Calculated properties

compound  symmetry  system  functional  remark  result  lab value
HfNb2TiC4(010) slab  C2/m  6.3 Å film  optB88-vdW  -  E_vac − EF 4.08 eV  -
HfZrSi2O8  I-4m2  Bi_Si (site 2 of 2), 1 in 6  PBEsol  -  total magnetic moment per cell 0.999 μ_B; maximum local spin moment 0.252 μ_B  -
Sn2GeSi  P3m1  neutral Si vacancy (next to 1 Ge and 3 Sn), 32-atom cell, from the pure elements  LAK  doubtful: it includes the strain energy of another functional's geometry  ΔEf 1.12 eV  -
ordered Si0.5Ge0.5O2  P63  -  r2SCAN  -  volume 16.4 Å^3/atom  -
SrBiS2F  P4/nmm  sheet, 2 layers  HSE06@PBE  -  ionization potential 5.38 eV  -
ordered BaSe0.75S1.25  P1  -  WC  doubtful  average electron effective mass 0.23 m_0  -
Ca8Bi4SO  Cmmm  -  MACE-MPA-0 (machine-learned potential)  -  transverse wave speed cT in a polycrystalline solid 2.384 km s⁻¹; Debye temperature from elastic constants 253.5 K  -
CaAl2  I41/amd  -  PBEsol  -  cell length a 5.621 Å; lattice constant c 7.935 Å; volumetric mass density 2.492 g/cm3; ⟨dNN⟩ 2.969 Å; mean bond length at the Al site for 6-fold coordination 2.809 Å  CaAl2 (Fd-3m): density 2.405 g/cm³ (X-ray density)
Si3Ge5  P-43m  neutral Si vacancy, 32-atom cell  GFN1-xTB (tight binding)  -  calculated energy gap between occupied and unoccupied states 0.000 eV  -
ThRu2Ge2  I4/mmm  As_Ge, 1 in 10  SevenNet-0 (machine-learned potential)  -  energy of substitution -0.26 eV  -
Re2RuPtSi2  Pmn21  V_Pt^0, 24-atom cell  vdW-DF2  -  density of states within about 0.4 eV of the Fermi energy 0.614 states/eV per atom  -
TiSSe  P-3m1  -  PBE+D3(BJ)  -  calculated Eg 0.00 eV  -
ordered SnSe0.25S1.75  -  sheet  PBE  -  calculated Eg 1.44 eV  -
KAlF4(100) slab  I-4m2  7.3 Å film  LDA  -  electron affinity 3.19 eV  -
Cd3MgSe4  R-3m  -  optB86b-vdW  -  density of states within about 0.4 eV of the Fermi energy 0.273 states/eV per atom  -
ordered Sn0.25Ge0.5625Si0.1875  P3m1  -  MACE-MPA-0 (machine-learned potential)  -  polycrystalline shear modulus in the Voigt-Reuss-Hill approximation 29.09 GPa; E_VRH 75.76 GPa; elastic constant C11 103.2 GPa; elastic constant C12 46.60 GPa; elastic constant C13 38.28 GPa; elastic constant C33 122.3 GPa  -
Sn4GeCSi10  Cm  -  SevenNet-0 (machine-learned potential)  -  incompressibility 63 GPa  -
In2Ga2S2TeSe  P31m  Te_In^0 (next to 1 In, 2 Se and 1 Te), 24-atom cell  PBE0  doubtful  total magnetic moment per cell 0.000 μ_B; maximum local spin moment 0.000 μ_B  -
α-GeS  -  sheet, 2 layers  LDA  -  ionization potential 4.83 eV  GeS (orthorhombic layered, Pnma): ionisation energy 5.74 eV (XPS)
SrPbHfTiO6  I-4  -  PBEsol  -  max. Γ phonon freq. (computed cell) 811.8 cm⁻¹  -
PtNi4Al5(110) slab  P4/mmm  4.1 Å film  PBEsol  -  γ_surf 1.76 J/m^2  -
CuAl4  Immm  V_Al^0 (next to 8 Al and 4 Cu), 35-atom cell, Al-rich  optB88-vdW  doubtful: it includes the strain energy of another functional's geometry  ΔEf 0.05 eV  -
ordered Ga0.6Al0.4N  Cm  Cd_Al (site 1 of 2), 1 in 6  PBEsol  doubtful  total magnetic moment per cell 0.184 μ_B; maximum local spin moment 0.044 μ_B  -
NbSiC2  R3m  (11-20) surface, 9.6 Å film  r²SCAN+rVV10  -  density of states within about 0.2 eV of the Fermi energy 0.267 states/eV per atom  -